We ran GGA-PBEsol on a neutral Hf vacancy (VHf) in CrZr2HfN4 [I-4m2, No. 119] (32 atoms/cell) and found that its D(E) averaged from about 0.4 eV below to about 0.4 eV above EF is 0.342 states/eV per atom, its spin polarisation in the vicinity of the Fermi level is 16.10 % and its max. atomic spin moment ms is 2.378 μB.

When a neutral Zn self-interstitial (Zn_i) in ZnBa3O4 [R-3c, No. 167] (relative to the pure elements, supercell of 32 atoms) is calculated with WC (remark: doubtful: it includes the strain energy of another functional's geometry), the defect formation energy is 2.53 eV.

We ran r2SCAN meta-GGA on P substituting for O in BaB2PbO6 [R-3] (1 in 24) and found that its energy of substitution is 5.40 eV.

When the Ta3S4 (0001) surface [P6_3/m, No. 176] (t_film = 8.3 Å) is calculated with r2SCAN meta-GGA, the average nearest-neighbor distance is 2.424 Å, the distance between the top and bottom atomic planes of the slab is 7.067 Å and the minimum distance between any two atoms is 2.301 Å.

We ran GGA-PBEsol on the AuPd4 (001) surface [Immm, No. 71] (t_film = 6.9 Å) and found that its workfunction is 4.93 eV.

We ran r²SCAN+SOC on the (11-20) surface of ScCuSe2 [P3m1] (7.8 Å film) and found that its electron affinity (EA) is 3.69 eV.

We ran N12 on CoAlIr4Pt6 [Amm2, No. 38] (remark: not the ground state) and found that its V/N is 14.3 Å3/atom.

We ran GGA-PBEsol on the Rh3Ru (100) surface [I4/mmm, No. 139] (t_film = 7.5 Å) and found that its calculated bandgap is 0.00 eV.

When the InAg2Mg8 (010) surface [Imm2, No. 44] (t_film = 21.3 Å) is calculated with HSE06 hybrid DFT, the D(E) averaged from about 0.2 eV below to about 0.2 eV above EF is 0.317 states/eV per atom.

We ran MGGAC on a (100) film of Al2AuPtLa (slab thickness of about 9 Å, indexed in the ordered cell, Al atoms nearest the surface replaced with Cd) and found that its D(E) averaged from about 0.2 eV below to about 0.2 eV above EF is 0.603 states/eV per atom.

We ran r2SCAN meta-GGA on NbCaO3 [Pnma, No. 62] and found that its ΔHf is -3.06 eV per atom.

We ran r2SCAN meta-GGA on AlIn4Sb5 [I-4m2, No. 119] and found that its hole eff. mass (directional harmonic avg.) is 0.064 m_0.

When O substituting for S (OS) in 1T-NbS2 (substitution level 1/18) is calculated with SevenNet-0 (machine-learned potential) (remark: doubtful: it includes the strain energy of another functional's geometry), the energy of substitution is -2.32 eV.

We ran LDA (VWN) on Th3P4-type Hf3N4 and found that its calculated largest energy gap near the Fermi level is 0.988 eV and its calculated energy gap between occupied and unoccupied states is 0.988 eV. Measurements on it find a band gap of 1.8 eV (at an unstated temperature, by x-ray absorption and emission).

We ran GGA-PBEsol on a neutral Ru-on-Co antisite defect (RuCo) in GaCoRuSi [F-43m, No. 216] (32 atoms/cell) and found that its D(E) averaged from about 0.4 eV below to about 0.4 eV above EF is 0.371 states/eV per atom.

When the SnGe5 (100) surface [Cmc2_1, No. 36] (12.3 Å thick hydrogen-passivated film) is calculated with TM, the electron affinity (EA) is 3.48 eV.

When CdCu2GeS2Se2 [C2, No. 5] is calculated with PBEsol+D3, the calculated energy gap between occupied and unoccupied states is 0.069 eV.

When CoIr2Ru [P4/mmm, No. 123] is calculated with GGA-PBEsol, the D(E) averaged from about 0.2 eV below to about 0.2 eV above EF is 1.118 states/eV per atom, the average electron speed at the Fermi level is 4.409 10⁵ m/s, the spin polarisation in the vicinity of the Fermi level is -6.93 %, the Hill-averaged shear modulus GH is 212.2 GPa, the E_Hill is 523.6 GPa and the elastic constant C11 is 655.3 GPa.

When the Bi2CuTi4 (101) surface [I4/mcm, No. 140] (t_film = 4.4 Å) is calculated with r2SCAN meta-GGA, the γ_surf is 1.31 J/m2.

When a neutral C interstitial in Cr3As [Pm-3n] (32-atom cell) is calculated with OFR2, the D(E) averaged from about 0.4 eV below to about 0.4 eV above EF is 0.918 states/eV per atom.

When the (100) surface of Au3InGaSb [P21/m] (7.7 Å film) is calculated with MACE-MPA-0 (machine-learned potential), the γ_surf is 0.52 J/m2.

When Nb substituting for Zr (NbZr) (11-fold site) in Zr7Hf2 [P-62m, No. 189] (substitution level 1/21) is calculated with r2SCAN meta-GGA, the D(E) averaged from about 0.4 eV below to about 0.4 eV above EF is 1.071 states/eV per atom.

When BiSn2Cs6Sb5 [P1, No. 1] is calculated with r2SCAN meta-GGA, the ΔHf is -0.50 eV per atom.

When the (101) surface of Ti2Ni2Al [P4/mbm] (9.6 Å film) is calculated with vdW-DF-cx, the calculated bandgap is 0.00 eV.

When a neutral Sb-on-Ga antisite defect (SbGa) (site 2 of 2) in AlGaSb2 [P-4m2, No. 115] (48 atoms/cell) is calculated with r2SCAN meta-GGA, the avg. 1NN radial relaxation around the defect (+ outward, − inward) is 0.262 Å and the largest displacement of a host atom is 0.262 Å.

When Sb substituting for Sn (SbSn) in Sn3Zr5P [P6_3/mcm, No. 193] (substitution level 1/12) is calculated with HSE06 hybrid DFT, the D(E) averaged from about 0.4 eV below to about 0.4 eV above EF is 0.382 states/eV per atom.

When CoBiO3 [Pnma, No. 62] is calculated with HSE06 hybrid DFT, the ΔHf is -1.11 eV per atom.

When TaMoCo4Pt2 [Amm2] is calculated with r2SCAN meta-GGA, the a-axis lattice constant is 4.296 Å, the lattice parameter b is 5.377 Å and the c-axis lattice parameter is 9.037 Å.

We ran GGA-PBEsol on a (001) film of GeO2 (about 10 Å thick, with Se for the outermost O) and found that its D(E) averaged from about 0.2 eV below to about 0.2 eV above EF is 0.078 states/eV per atom.

When Sc substituting for Ti (ScTi) in Al4TaTi [Cmcm, No. 63] (substitution level 1/6) is calculated with LAK, the D(E) averaged from about 0.4 eV below to about 0.4 eV above EF is 0.370 states/eV per atom.

We ran GGA-PBEsol on a neutral Sb vacancy (VSb) in La4SbAs2Te [P2/m, No. 10] (32 atoms/cell) and found that its D(E) averaged from about 0.4 eV below to about 0.4 eV above EF is 0.450 states/eV per atom.

When a sheet of ZrSSe [Pmn21] (5 layers) is calculated with DFT-LDA, the effective mass of electrons is 0.67 m_0.